## AuHgS in C2/m
r2SCAN results
lattice constant a: 6.461 Å
lattice constant b: 7.014 Å
lattice constant c: 7.308 Å
density: 9.528 g/cm³
mean distance to the nearest neighbour: 2.363 Å
β of the conventional cell: 115.3 °

## Ti5As2S in Pbam, O substituting for S, 1 in 4
r2SCAN results
lattice constant a: 6.783 Å
lattice constant b: 10.08 Å
lattice constant c: 3.577 Å
mean distance from the doped site to its 6 nearest neighbours: 2.157 Å
change in volume per atom: -2.327 %

## padmaite (BiPdSe), Sn atom occupying a Pd lattice site (Sn_Pd), 1 in 8
r2SCAN results
lattice constant a: 6.577 Å
mean distance from the doped site to its 6 nearest neighbours: 2.906 Å
change in volume per atom: 3.729 %

## super-Cmcm indium antimonide, Mg atom occupying an In lattice site (Mg_In) (site 1 of 2), 1 in 12
PBEsol results
lattice constant a: 6.016 Å
lattice constant b: 6.152 Å
lattice constant c: 17.47 Å
mean distance from the doped site to its 8 nearest neighbours: 3.161 Å
change in volume per atom: -1.123 %

## NiPd₃Co₂Fe₂ in P2/m, no. 10, Pb atom occupying a Pd lattice site (Pb_Pd) (next to 4 Co, 4 Fe and 4 Pd), 1 in 12
PBEsol results
lattice constant a: 4.547 Å
lattice constant b: 2.613 Å
lattice constant c: 8.642 Å
mean distance from the doped site to its 12 nearest neighbours: 2.727 Å
change in volume per atom: 1.901 %

## Cs4CdNi3F12 in R-3m
r2SCAN results
lattice constant a: 6.202 Å
lattice constant c: 29.95 Å
observed: a = 6.21, c = 30 Å (diffraction)

## In₂Zn₃Ba₂ in C2/m, no. 12
PBEsol results
lattice constant a: 12.70 Å
lattice constant b: 4.568 Å
lattice constant c: 7.148 Å

## Co₄IrTi in F4̄3m, no. 216, Cu atom occupying a Co lattice site (Cu_Co), 1 in 16
r2SCAN results
remark: doubtful
lattice constant a: 6.630 Å
mean distance from the doped site to its 6 nearest neighbours: 2.371 Å
change in volume per atom: 0.251 %

## Ga₂InAs₃ in Pmm2, no. 25, C atom occupying an As lattice site (C_As) (site 3 of 4), 16.7% C
r2SCAN results
lattice constant a: 3.865 Å
lattice constant b: 12.10 Å
lattice constant c: 5.716 Å
mean distance from the doped site to its 4 nearest neighbours: 2.091 Å
change in volume per atom: -9.450 %

## GaCoV₂ in P4/mmm, no. 123, Al atom occupying a Co lattice site (Al_Co), 1 in 8
r2SCAN results
lattice constant a: 3.632 Å
lattice constant c: 3.903 Å
mean distance from the doped site to its 12 nearest neighbours: 2.672 Å
change in volume per atom: 3.636 %

## HfCoNiSi3 in R3m
r2SCAN results
lattice constant a: 3.862 Å
lattice constant c: 20.11 Å

## AsP₃ in Cm, no. 8, Sb atom occupying an As lattice site (Sb_As), 1 in 12
r2SCAN+D3(BJ) results
remark: doubtful
lattice constant a: 10.80 Å
change in volume per atom: 0.654 %

## CuRuMo₂ in P4mm, no. 99
r2SCAN results
lattice constant a: 3.181 Å
lattice constant c: 5.611 Å
density: 10.43 g/cm³
mean distance to the nearest neighbour: 2.626 Å
shortest distance between two atoms: 2.606 Å

## Cd4Zn4S7Te in Pm
r2SCAN results
lattice constant a: 9.664 Å
lattice constant b: 4.011 Å
lattice constant c: 9.664 Å

## Ti4Ga2CN in P-3m1
r2SCAN results
lattice constant a: 3.040 Å
lattice constant c: 13.24 Å

## ScMnAsO in P4/nmm, Hf substituting for Sc, 1 in 8
PBEsol results
lattice constant a: 3.660 Å
lattice constant c: 8.094 Å
mean distance from the doped site to its 4 nearest neighbours: 2.092 Å
change in volume per atom: -0.857 %

## CuCeOS in P4/nmm, no. 129
PBEsol results
lattice constant a: 3.838 Å
lattice constant c: 8.327 Å
density: 6.815 g/cm³
mean distance to the nearest neighbour: 2.338 Å
shortest distance between two atoms: 2.303 Å
observed: a = 3.923, c = 8.348 Å (diffraction)

## HgCd₇S₂Se₆ in P3m1, no. 156
r2SCAN results
lattice constant a: 8.597 Å
lattice constant c: 7.010 Å

## Zr₆HfN₇ in I4/mmm, no. 139, O atom occupying a N lattice site (O_N) (site 2 of 4), 14.3% O
r2SCAN results
lattice constant a: 3.230 Å
lattice constant c: 32.15 Å
mean distance from the doped site to its 6 nearest neighbours: 2.304 Å
change in volume per atom: -0.068 %

## Al₃InP₄ in Cm, no. 8, Mg atom occupying an Al lattice site (Mg_Al) (site 3 of 3), 1 in 18
r2SCAN results
lattice constant a: 14.65 Å
lattice constant b: 3.938 Å
lattice constant c: 6.849 Å
mean distance from the doped site to its 4 nearest neighbours: 2.515 Å
change in volume per atom: 0.651 %

## CuGaO₂ (copper gallium oxide) in Pna2₁, no. 33, Ge atom occupying a Ga lattice site (Ge_Ga), 1 in 8
r2SCAN results
lattice constant a: 5.368 Å
lattice constant b: 6.547 Å
lattice constant c: 5.383 Å
mean distance from the doped site to its 4 nearest neighbours: 1.780 Å
change in volume per atom: 0.444 %

## NbZr₂HfN₄ in R3̄m, no. 166
r2SCAN results
lattice constant a: 3.206 Å
lattice constant c: 31.26 Å

## Sc4ZrCu in P4/mmm, Zn substituting for Cu, 1 in 4
r2SCAN results
lattice constant a: 3.219 Å
lattice constant c: 12.89 Å
mean distance from the doped site to its 8 nearest neighbours: 2.821 Å
change in volume per atom: 0.670 %

## TlMoOCl₄, N atom occupying an O lattice site (N_O) in a sheet, 1 in 4
HSE06 results
lattice constant a: 4.214 Å
lattice constant b: 7.388 Å
height between the outermost atoms: 3.274 Å
mean distance from the doped site to its nearest neighbour: 1.632 Å
change in area per atom: -0.800 %

## Al₄GaBP₆ in P1, no. 1
r2SCAN results
lattice constant a: 3.737 Å
lattice constant b: 6.187 Å
lattice constant c: 9.976 Å

## AuNi₂Sc in P4/mmm, no. 123
r2SCAN results
lattice constant a: 3.921 Å
lattice constant c: 3.665 Å

## Bi2OS2 in P4/nmm
HSE06+D3 results
lattice constant a: 3.927 Å
lattice constant c: 13.97 Å
observed: a = 3.961, c = 13.802 Å (tetragonal layered, CeOBiS2 type, 300 K, synchrotron powder XRD)

## SnSi₇Ge₈ in Amm2, no. 38
r2SCAN results
lattice constant a: 7.948 Å
lattice constant b: 7.943 Å
lattice constant c: 11.21 Å

## CdNa₂STe in P3m1, no. 156, Zn atom occupying a Cd lattice site (Zn_Cd), 1 in 9
r2SCAN results
lattice constant a: 4.578 Å
lattice constant c: 7.197 Å
mean distance from the doped site to its nearest neighbour: 2.311 Å
change in volume per atom: -0.899 %

## Si₇C₄Ge₃ in P1, no. 1, P atom occupying a C lattice site (P_C) (site 1 of 4), 1 in 8
PBEsol results
lattice constant a: 3.112 Å
lattice constant b: 4.732 Å
lattice constant c: 13.69 Å
mean distance from the doped site to its 4 nearest neighbours: 2.281 Å
change in volume per atom: 1.343 %

## Zr₄LaSe₈ in R3̄m, no. 166
r2SCAN results
lattice constant a: 7.592 Å
lattice constant c: 21.25 Å

## ZnRhSr₂ in R3m, no. 160
r2SCAN results
lattice constant a: 4.334 Å
lattice constant c: 24.04 Å